DFT results

compound; space group; system; experimental value; method; atomic volume [Å³ per atom]
triclinic C6H6AlIO2; P-1; at 1 GPa; -; r2SCAN+D3(BJ); 11.3
monoclinic BeSnPAs; Cc; -; -; PBE0; 20.8
rhombohedral Sn3SbO4F3; R3; -; -; r2SCAN; 17.7
CdI2-type tin(IV) selenide; -; +1.5% biaxial strain in the (10-10) plane; unstrained SnSe2 (P-3m1): volume = 25.73 Å³/atom (diffraction); rev-vdW-DF2; 26.9